Cs3ZnI5 (Pnma): theory against experiment

Band gap. Calculations give 4.27 eV with DFT-HSE06 and 3.69 eV with r²SCAN+rVV10. Measurements give 4.33 eV (optical gap, zero-dimensional halide with isolated ZnI4 tetrahedra, diffuse reflectance).